Calculated properties

Calculations on the molybdenum boride MoB₄ (R3̄m) with r2SCAN yield a calculated energy band gap of 0.00 eV. With PBE, we obtain for intermetallic Ba₄Hg₃ (I4̄3d) a calculated energy band gap of 0.00 eV. With HSE06, we obtain for the cesium rubidium selenide CsRbSe (P4/nmm) a calculated energy band gap of 2.77 eV. Calculations on the radium lanthanum silver chloride RaLaAgCl₆ (P6̄) with HSE06 yield a calculated energy band gap of 5.26 eV. With r2SCAN, we obtain for PrBO3 (Pnma) (remark: 4f levels left out) a calculated energy band gap of 5.21 eV. Measurements on Ca3SiO (Pnma) find a band gap of 0.87 eV (powder, diffuse reflectance). Calculations on Ca₃SiO (P6₃/mmc) with HSE06 yield a calculated energy band gap of 0.95 eV. With r2SCAN, we obtain for Na2HfF6 (P21/c) a calculated energy band gap of 7.86 eV. With r2SCAN, we obtain for TlSbS2 (P-1) a calculated energy band gap of 1.22 eV. With r2SCAN, we obtain for the zirconium phosphide Zr₈P₇ (P4₃32) (spin-restricted) a calculated energy band gap of 0.00 eV. When ZnMoO4 (P2/c) is measured, the band gap is 3.22 eV (wolframite). With DD-r2SCANH with spin-orbit coupling, we obtain for ZnMoO4 (P2/c) a calculated energy band gap of 3.97 eV. With HSE06, we obtain for SnClF (Pnma) a calculated energy band gap of 3.84 eV. With r2SCAN, we obtain for Ba2Ag2Pb (Immm) a calculated energy band gap of 0.00 eV. Experimentally, YOF (R-3m) has a band gap of 7.2 eV (powder). Calculations on rhombohedral YOF (R3̄m) with HSE06 yield a calculated energy band gap of 6.65 eV. With DD-r2SCANH with spin-orbit coupling, we obtain for intermetallic K₃Au₃Bi₂ (R3̄m) a calculated energy band gap of 0.85 eV. With r2SCAN, we obtain for the potassium zirconium selenide K₄ZrSe₄ (P4̄3m) a calculated energy band gap of 3.03 eV. With HSE06, we obtain for intermetallic Cs₂AuBi (Cmcm) a calculated energy band gap of 1.51 eV. As measured, ZnP2 (β, monoclinic) has a band gap of 1.6 eV (single crystal, exciton series limit, exciton absorption series). With HSE06, we obtain for the zinc phosphide ZnP₂ (P4₃2₁2) a calculated energy band gap of 0.58 eV. Calculations on the lead platinum telluride PbPtTe (P2₁3) with r2SCAN yield a calculated energy band gap of 0.00 eV. Calculations on TlAu(SeO₄)₂ (C2/m) with DD-r2SCANH with spin-orbit coupling yield a calculated energy band gap of 3.00 eV. Calculations on the cesium lead mercury bromide Cs₂PbHgBr₆ (Fm3̄m) with HSE06 yield a calculated energy band gap of 1.42 eV. With r2SCAN+rVV10, we obtain for Ba4Ti3SnO12 (P63mc) a calculated energy band gap of 2.78 eV. Experimentally, RuP4 (r, CdP4 type, P21/c) has a band gap of 0.38 eV (powder, 300 to 500 K, thermal gap, twice the resistivity activation energy, resistivity vs temperature). Calculations on the ruthenium phosphide RuP₄ (C2/m) with r2SCAN yield a calculated energy band gap of 0.00 eV. Calculations on Cu2BeSiSe4 (I-4) with HSE06 yield a calculated energy band gap of 2.44 eV. Calculations on the niobium molybdenum germanide NbMoGe₄ (P4/mmm) with r2SCAN yield a calculated energy band gap of 0.00 eV. Experimentally, Pb2VO2(SeO3)2Cl (monoclinic) has a band gap of 2.41 eV. Calculations on Pb₂VO₂(SeO₃)₂Cl (P2₁) with r2SCAN yield a calculated energy band gap of 1.60 eV. With r2SCAN, we obtain for NaBaPO₄ (P3m1) a calculated energy band gap of 5.50 eV. Calculations on Y₂Se₃Br (Immm) with rev-vdW-DF2 yield a calculated energy band gap of 0.25 eV. With HSE06, we obtain for the magnesium zinc phosphide Mg₂ZnP₂ (P3m1) a calculated energy band gap of 1.60 eV. Calculations on KAsH₂ (P2₁/m) with r2SCAN yield a calculated energy band gap of 2.36 eV. With GW (G0W0 from r2SCAN), we obtain for GaBr₂O₄(ClO₂) (P2₁) a calculated energy band gap of 5.09 eV. With DD-RSH-CAM with spin-orbit coupling, we obtain for ThCdAsN (P4/nmm) a calculated energy band gap of 1.25 eV. Calculations on the copper zinc tin sulfide Cu₂ZnSnS₄ (I4̄) with r2SCAN+rVV10 yield a calculated energy band gap of 0.49 eV.